Calculated properties

Within PBE, HfWO4 [Cmmm] is found to have a B0 of 234 GPa.
Within MACE-MPA-0 (machine-learned potential), InGaNAs [P3m1] is found to have a B0 of 72 GPa.
NaLiMo2O6 [R32] was studied in PET-MAD-S 1.6 (machine-learned potential), where its B0 equals 134 GPa.
Within SevenNet-l3i5 (machine-learned potential), MgPb4SnS6 [P2/m] is found to have a B0 of 55 GPa.
Within SevenNet-0 (machine-learned potential), HfScB4 [Immm] is found to have a B0 of 193 GPa.
Cu2InGaSe4 [I-42m] was studied in PET-MAD-S 1.6 (machine-learned potential), where its B0 equals 62 GPa.
Si9C [Imm2] was studied in MACE-MPA-0 (machine-learned potential), where its B0 equals 76 GPa.
Experimentally, KH (Fm-3m) has a bulk modulus of 15.6 GPa (powder, high-pressure X-ray diffraction). Within PET-OMAD-S (machine-learned potential), rock-salt KH is found to have a B0 of 14 GPa.
Si2SeS3 [Cm] was studied in PET-MAD-S 1.6+D3(BJ) (machine-learned potential), where its B0 equals 16 GPa.
AgCuIn4 [I422] was studied in MACE-MPA-0 (machine-learned potential), where its B0 equals 54 GPa.
Experiment gives FeCoNi (alloy, Fm-3m) a bulk modulus of 177 GPa (from single-crystal sound velocities). Within EAM (force field), FeCoNi [P3m1] is found to have a B0 of 156 GPa.
Within SevenNet-l3i5 (machine-learned potential), Ag2NiSn [P4/nmm] (remark: doubtful: it relaxed to a cell whose proportions differ from the given one's by over 8%) is found to have a B0 of 89 GPa.
Within PBEsol, CoCuAl2 [P4/mmm] is found to have a B0 of 158 GPa.
Li3PSe4 [I-42m] was studied in LDA, where its B0 equals 32 GPa.
Within SevenNet-0 (machine-learned potential), Pd2GeSi [Pmn21] is found to have a B0 of 130 GPa.
Al4AsP3 [Pm] was studied in PET-OMAD-S (machine-learned potential), where its B0 equals 71 GPa.